{"compound": "C14 Laves phase CaLi2", "space_group": "#194", "method": "DFT-PBEsol", "incompressibility [GPa]": 16}
{"compound": "ordered Mg0.5Cd0.5O", "space_group": "#123", "method": "PET-OMat-S (machine-learned potential)", "incompressibility [GPa]": 134}
{"compound": "periclase (magnesium oxide)", "method": "DFT (LDA)", "incompressibility [GPa]": 173, "experimental value": "bulk modulus = 162 GPa (periclase, 298 K)"}
{"compound": "CaZnO2", "space_group": "R3m", "method": "DFT-PBEsol", "incompressibility [GPa]": 100}
{"compound": "Co1 Cu2 Sn1", "space_group": "#59", "method": "PET-OMat-S (machine-learned potential)", "incompressibility [GPa]": 130}
{"compound": "ordered Sn0.25Si0.75", "space_group": "#42", "method": "PET-OMat-S (machine-learned potential)", "incompressibility [GPa]": 63}
{"compound": "Pd3 Sn1", "space_group": "#221", "system": "at the lattice parameters of Ti3Sn", "method": "PET-OMat-S (machine-learned potential)", "incompressibility [GPa]": 86}
{"compound": "ordered Cd0.8Hg0.2Te", "space_group": "#44", "method": "Stillinger-Weber (force field)", "incompressibility [GPa]": 43}
{"compound": "H2 Sn1", "space_group": "#139", "method": "SevenNet-l3i5 (machine-learned potential)", "remark": "doubtful", "incompressibility [GPa]": 57}
{"compound": "K1 Nb1 O6 Sr1 Zr1", "space_group": "#129", "method": "MACE-MPA-0 (machine-learned potential)", "incompressibility [GPa]": 153}
{"compound": "Y2ScGaN4", "space_group": "R-3m", "method": "DFT (LDA)", "incompressibility [GPa]": 200}
{"compound": "B4 magnesium selenide", "method": "DFT-PBEsol", "incompressibility [GPa]": 48, "experimental value": "MgSe (Fm-3m): bulk modulus = 62.8 GPa (powder, energy-dispersive X-ray diffraction under pressure)"}
{"compound": "Ca4Al6O12S", "space_group": "I-43m", "method": "SevenNet-l3i5+D3(BJ) (machine-learned potential)", "incompressibility [GPa]": 92}
{"compound": "Al3 As1 P1 Sb1", "space_group": "#44", "system": "at the lattice parameters of Ga3PAsSb", "method": "DFT-PBE", "incompressibility [GPa]": 64}
{"compound": "TaWMo2Si8", "space_group": "I-4m2", "method": "PET-OMAD-S (machine-learned potential)", "incompressibility [GPa]": 198}
{"compound": "antiperovskite Ca3PbO", "space_group": "#221", "system": "under an applied pressure of 1 GPa", "method": "PW91", "incompressibility [GPa]": 59}
{"compound": "GaAs", "space_group": "P63/mmc", "method": "DFT-PBEsol", "incompressibility [GPa]": 83, "experimental value": "GaAs (F-43m): bulk modulus = 74.66 GPa (298 K, isothermal)"}
{"compound": "Zn3TeO6 (zinc orthotellurate)", "space_group": "#146", "method": "SevenNet-l3i5 (machine-learned potential)", "incompressibility [GPa]": 140}
{"compound": "wurtzite zinc sulfide", "space_group": "#186", "system": "starting from the wurtzite structure", "method": "MACE-MPA-0 (machine-learned potential)", "incompressibility [GPa]": 68, "experimental value": "bulk modulus = 76 GPa (single crystal)"}
{"compound": "Ta1 W4", "space_group": "#12", "method": "PET-OMat-S (machine-learned potential)", "incompressibility [GPa]": 273}
{"compound": "C2 Ge1 Pb3", "space_group": "#119", "method": "PET-OMAD-S (machine-learned potential)", "incompressibility [GPa]": 64}
{"compound": "Al1 As3 Ga2", "space_group": "#156", "method": "GFN1-xTB (tight binding)", "incompressibility [GPa]": 57}
{"compound": "Mn2 Pb3 Rh2 Sb1", "space_group": "#6", "method": "MACE-MPA-0 (machine-learned potential)", "incompressibility [GPa]": 66}
{"compound": "Co1 Ni2 Pt1", "space_group": "#166", "method": "PET-OMat-S (machine-learned potential)", "incompressibility [GPa]": 211}